We ran PBEsol+SOC on C₄H₁₂Br₄FeAs (space group No. 216) (at p = 3 GPa) and found that its largest on-site spin moment is 3.619 μ_B and its magnitude of the largest atomic orbital magnetic moment is 0.066 μ_B.

When Chevrel-phase NpMo₆Se₈ (biaxially strained by +1% in the (0001) plane) is calculated with HSE06, the largest on-site spin moment is 3.319 μ_B.

When Li2PbMnCl6 (space group P-1) (spins parallel) is calculated with LDA, the largest on-site spin moment is 4.334 μ_B.

We ran r2SCAN+D3(BJ) on C₄H₁₂Br₄FeP (space group No. 216) and found that its largest on-site spin moment is 3.860 μ_B.

We ran HSE06 on Gd3SbO3 (space group C2/m) (remark: not the ground state) and found that its largest on-site spin moment is 6.933 μ_B.

When Ca2 Mn1 O6 Sb1 (space group No. 12) is calculated with r2SCANh (remark: not the ground state), the largest on-site spin moment is 3.479 μ_B.

We ran PBEsol on C4 Cr1 Ta1 Ti4 (space group No. 156) (remark: doubtful) and found that its largest on-site spin moment is 0.156 μ_B.

When V2TaNbO8 (space group Cmm2) (spins ferromagnetic) is calculated with HSE06, the largest on-site spin moment is 1.857 μ_B.

We ran revTPSS on Cu2 Mn1 S3 Se1 Si1 (space group No. 8) and found that its largest on-site spin moment is 4.276 μ_B.

When Co2 Cu1 In2 (space group No. 139) is calculated with vdW-DF-cx+SOC, the largest on-site spin moment is 1.467 μ_B and the magnitude of the largest atomic orbital magnetic moment is 0.087 μ_B.

We ran r2SCAN+rVV10 on C₁₀H₂₂MnN₄O₁₆P₄ (space group No. 2) (at p = 7.5 GPa) and found that its largest on-site spin moment is 4.323 μ_B.

When rhombohedral BiFeO₃ (+1.8% shear, axes [0001] and [112̄0]) is calculated with vdW-DF-cx, the largest on-site spin moment is 3.701 μ_B. When BiFeO3 (R3c) is measured, the ordered moment is 3.9 μB (for Fe, give or take 0.2, including the spin that spreads onto neighbouring oxygen, at 5 K, by inelastic neutron scattering, on a single crystal).